Computed values

According to LDA (VWN), BaY<sub>3</sub>Al<sub>8</sub> [P3m1] has a density of states within about 0.4 eV of the Fermi energy of 0.557 states/eV per atom. At the DFT-PBEsol level, BaLaTeS [C2/m] shows a polycrystalline longitudinal sound velocity of 3.964 km/s, a transverse elastic wave velocity in the polycrystal of 2.221 km/s and a Debye temperature Θ<sub>D</sub> from the average sound velocity of 232.8 K. At the Stillinger-Weber (force field) level, ordered Zn<sub>0.25</sub>Hg<sub>0.75</sub>Te [R3m] shows a V/N of 32.2 Å^3/atom. According to r2SCAN+rVV10, W3MoTe8 [P-6m2] has a D<sub>calc</sub> of 8.986 g/cc, a mean distance to the closest neighbouring atom of 2.722 Å, a unit-cell parameter a of 3.540 Å, a c of 28.41 Å and an avg. NN distance at the Te site (3 neighbors) of 2.722 Å. According to DFT-r2SCAN, In3GaS2Te4 [P1] has a ΔH<sub>f</sub> of -0.53 eV/atom. At the DFT-PBEsol level, InGa<sub>2</sub>Al<sub>2</sub>N<sub>5</sub> [Imm2] shows a calculated smallest direct gap of 1.485 eV. According to MACE-MPA-0 (machine-learned potential), TaNi<sub>2</sub>Cu [I4/mmm] has an elastic modulus C<sub>44</sub> of 130.4 GPa, a ν<sub>H</sub> of 0.306, a polycrystalline longitudinal sound velocity of 5.231 km/s, a transverse elastic wave velocity in the polycrystal of 2.764 km/s and a Debye temperature Θ<sub>D</sub> from the average sound velocity of 393.0 K. According to BEEF-vdW, Ti<sub>2</sub>CN [P6<sub>3</sub>/mmc] has a density of states within about 0.2 eV of the Fermi energy of 0.408 states/eV per atom. At the LDA (VWN) level, NbPtCu<sub>4</sub> [F-43m] shows a density of states within about 0.2 eV of the Fermi energy of 0.601 states/eV per atom. At the SCAN0 level, Ca3SiO [Imma] shows a calculated smallest direct gap of 1.295 eV. When it is measured, the band gap is 0.87 eV (powder, diffuse reflectance). At the DFT-PBEsol level, Nb<sub>3</sub>Ta<sub>4</sub>Mo [P4/mmm] shows a ΔH<sub>f</sub> of -0.05 eV/atom. According to DFT-r2SCAN, NbNi<sub>4</sub>Ga [C2/m] (-2% biaxial strain in the (010) plane) (remark: without LO-TO splitting) has a highest-frequency Γ mode without LO–TO splitting of 322 cm^-1. According to DFT (LDA), ordered Zr<sub>0.5</sub>Ti<sub>0.5</sub>Te<sub>2</sub> [P2/m] has a density of states within about 0.2 eV of the Fermi energy of 0.366 states/eV per atom. At the DSH level, BaSrB<sub>2</sub>S<sub>5</sub> [P1] shows a calculated VBM–CBM gap of 4.63 eV. According to DFT-PBEsol, ceria (cerium dioxide) [Fm-3m] (+2% biaxial strain in the (001) plane) has an E(ε) − E(0) of 11.97 meV atom⁻¹ and a mean in-plane normal stress in the tension-positive convention of 7.563 GPa. According to DFT-HSE06, TaNiGe [P-6m2] has a calculated VBM–CBM gap of 0.00 eV. According to BEEF-vdW, TaNbSi<sub>2</sub>P<sub>2</sub> [P4mm] has a density of states within about 0.2 eV of the Fermi energy of 0.256 states/eV per atom. At the DFT-HSE06 level, HfSiGe<sub>2</sub>O<sub>8</sub> [C2/m] shows a calculated smallest direct gap of 4.363 eV. At the DFT-PBEsol level, TiMoGe<sub>2</sub>Si<sub>2</sub> [Amm2] shows a Debye temperature Θ<sub>D</sub> from the average sound velocity of 589.3 K. According to WC, SrAuZn<sub>2</sub>Sn [I4mm] has a V/N of 22.0 Å^3/atom. According to r2SCAN+D3(BJ), Bi<sub>2</sub>SnSe<sub>5</sub> [P1] has a V/N of 33.4 Å^3/atom. According to PET-OMat-S (machine-learned potential), CsLiSe [P4/nmm] has a minimum optical phonon frequency ω<sub>min</sub> at the Γ point (imaginary modes negative) of 52.95 cm^-1, a directionally averaged lattice thermal conductivity κ<sub>L</sub> at room temperature of 0.953 W/m·K, a phonon thermal conductivity perpendicular to the c-axis at room temperature of 1.187 W/m·K, a c-axis lattice thermal conductivity at room temperature of 0.484 W/m·K and a mean κ<sub>lat</sub> of the monoisotopic crystal at room temperature of 0.958 W/m·K. According to r2SCAN+D3(BJ)-ATM, ordered In₀.₂Ga₀.₂Al₀.₆P [Imm2] (+1% (001) biaxial strain) has a static dielectric constant of 10.5. At the DFT-r2SCAN level, Li<sub>4</sub>AuBr<sub>5</sub> [R3m] shows a ΔH<sub>f</sub> of -1.45 eV/atom. According to DFT-PBEsol, Zn<sub>3</sub>Mg<sub>3</sub>Se<sub>5</sub>Te [P3m1] has an elastic modulus C<sub>13</sub> of 33.51 GPa, an elastic modulus C<sub>33</sub> of 94.67 GPa, an elastic modulus C<sub>44</sub> of 14.72 GPa, a ν<sub>H</sub> of 0.337, a polycrystalline longitudinal sound velocity of 4.210 km/s and a transverse elastic wave velocity in the polycrystal of 2.088 km/s. According to DFT-r2SCAN, NbVW<sub>2</sub> [Fm-3m] has a density of states within about 0.2 eV of the Fermi energy of 0.757 states/eV per atom, a mean Fermi speed of 6.037 10⁵ m/s, a ħω_p (directional average) of 7.599 eV and a ρ<sub>0λ</sub> averaged over transport directions of 6.626 10⁻¹⁶ Ω m². According to MS1, Hf2V4CN5 [P3m1] (remark: doubtful: it includes the strain energy of another functional's geometry) has a ΔH<sub>f</sub> of -1.07 eV/atom. At the PET-OMat-S (machine-learned potential) level, CdZn<sub>6</sub>S<sub>7</sub> [R3m] (+3.6% shear strain between [11-20] and [0001]) shows a minimum optical phonon frequency ω<sub>min</sub> at the Γ point (imaginary modes negative) of 32.31 cm^-1. According to WC, Rb<sub>2</sub>GaH<sub>5</sub> [I4mm] has a ΔH<sub>f</sub> of -0.22 eV/atom. At the DFT-PBEsol level, ordered K₀.₂₅Rb₀.₇₅IBr₀.₅Cl₀.₅ [P1] shows a transverse elastic wave velocity in the polycrystal of 1.063 km/s and a Debye temperature Θ<sub>D</sub> from the average sound velocity of 102.7 K. At the DFT-HSE06 level, VRh3 [P63/mmc] shows a density of states within about 0.2 eV of the Fermi energy of 0.477 states/eV per atom. According to DFT-r2SCAN, Ca<sub>4</sub>PtPd [C2/m] has a ΔH<sub>f</sub> of -0.54 eV/atom.